With DFT (r2SCAN), we obtain for Pd substituting for Pt (4-fold site) in Pt$_3$MnSr$_2$Si$_4$ (space group C222) (substituted fraction x = 1/9) a lattice constant a of 6.041 Å, a lattice constant b of 6.053 Å, a lattice constant c of 10.12 Å, a mean distance from the doped site to its 4 nearest neighbours of 2.536 Å and a change in volume per atom of 0.274 %.
With DFT (r2SCAN), we obtain for In substituting for Nb in wolframite-type ScNbO4 (space group P2/c) (1 in 4) a lattice constant a of 4.814 Å, a lattice constant b of 5.756 Å, a lattice constant c of 5.184 Å, a mean distance from the doped site to its 6 nearest neighbours of 2.143 Å and a change in volume per atom of 2.868 %.
Calculations on the CuSc$_3$ (100) surface (space group Pnma) (9.2 Å thick film) with vdW-DF2 (remark: doubtful: it includes the strain energy of another functional's geometry) yield a surface energy of 1.19 J/m2.
With SevenNet-0 (machine-learned potential), we obtain for MoUN$_4$ (space group P4/mmm) a highest zone-centre vibration of the computed cell of 680.4 cm⁻¹.
With hybrid DFT (HSE06), we obtain for YTi2Al4 (space group I4/mmm) a density of states within about 0.4 eV of the Fermi level of 0.653 states/eV per atom.
Calculations on ordered Ga$_{0.8}$Al$_{0.2}$N (space group Imm2) with hybrid DFT (HSE06) yield a calculated widest gap near the Fermi level of 3.403 eV and a calculated gap between filled and empty levels of 3.403 eV. In the lab, Ga0.8Al0.2N (alloy, wurtzite, P63mc) shows a band gap of 3.88 eV (film, 295 K, optical transmission).
With rVV10, we obtain for Zn substituting for Hf in 1T-HfTe2 (space group P-3m1) (1 in 9) a density of states within about 0.4 eV of the Fermi level of 0.330 states/eV per atom.
Calculations on the AlNiP (110) surface (space group F$\bar{4}$3m) (7.7 Å thick film) with PBEsol+DMFT yield a largest lasting moment of a d shell in the paramagnet of 0.032 μB, a largest instantaneous moment of a d shell of 0.954 μB and a mass enhancement of the quasiparticles of 1.090.
With DFT (PBEsol), we obtain for MgYRh4Sb2 (space group R-3m) (remark: without LO-TO splitting) a top optical phonon of 380 cm-1.
With hybrid DFT (HSE06), we obtain for Cu$_3$MgSr$_2$As$_4$ (space group P$\bar{4}$m2) a density of states within about 0.4 eV of the Fermi level of 0.106 states/eV per atom.
Calculations on the Ti$_4$MgN$_5$ (001) surface (space group Immm) (14.9 Å thick film) with DFT (PBEsol) yield a density of states within about 0.2 eV of the Fermi level of 0.398 states/eV per atom.
With r2SCAN+D3(BJ), we obtain for Te substituting for S (site 1 of 2) in Pt$_3$SnS$_4$Se$_4$ (space group P$\bar{3}$m1) (substituted fraction x = 1/16) a lattice constant a of 3.671 Å, a lattice constant c of 21.83 Å, a mean distance from the doped site to its 3 nearest neighbours of 2.631 Å and a change in volume per atom of 1.670 %.
Calculations on Pb substituting for Sn in SnPd$_2$Sc$_2$ (space group P4/mbm) (substituted fraction x = 1/6) with HISS yield a density of states within about 0.4 eV of the Fermi level of 0.407 states/eV per atom.
With DFT (r2SCAN), we obtain for the Co$_7$V$_3$ (100) surface (space group C2/m) (12.4 Å thick film) (remark: doubtful) a work function of 3.94 eV.
With MS1, we obtain for the (100) surface of SrPdP (space group I41md) (8.4 Å film) a density of states within about 0.2 eV of the Fermi level of 0.623 states/eV per atom.
Calculations on the Ga$_2$Rh$_2$Sr (100) surface (space group I4/mmm) (8.6 Å thick film) with HISS+SOC yield a work function of 3.56 eV.
Calculations on Ag substituting for Mg in HgMgSi$_2$P$_4$ (space group I$\bar{4}$) (substituted fraction x = 1/8) with DFT (PBEsol) yield a substitution energy of 1.89 eV.
With hybrid DFT (HSE06), we obtain for a neutral As-site vacancy (site 4 of 4) in Ga$_4$HgAs$_4$S (space group Cm) (30-atom supercell, elemental reference states) (remark: doubtful: it includes the strain energy of another functional's geometry) a defect formation energy of 3.89 eV.
With hybrid DFT (HSE06), we obtain for the (100) surface of MgPdAu6 (space group I4/mmm) (10.0 Å film) a work function of 4.70 eV.
With DFT (r2SCAN), we obtain for In$_2$Pt$_8$Ni$_5$Fe (space group Fmmm) a volume of 14.3 Å³/atom.
Calculations on the Rb$_2$SiH$_5$F (100) surface (space group I4mm) (8.6 Å thick film) with DFT (PBEsol) yield an electron affinity of 1.76 eV.
With DFT (PBEsol), we obtain for AlZnCuNi (space group F$\bar{4}$3m) a lowest optical phonon at the zone centre (negative if imaginary) of 156.1 cm⁻¹.
With HSE12s, we obtain for La$_6$CO$_5$ (space group C2/m) a density of states within about 0.4 eV of the Fermi level of 0.289 states/eV per atom.
Calculations on Zn$_2$Cd$_3$Se$_3$TeS (space group Cm) with PET-OMat-S (machine-learned potential) yield a volume of 27.6 Å³/atom.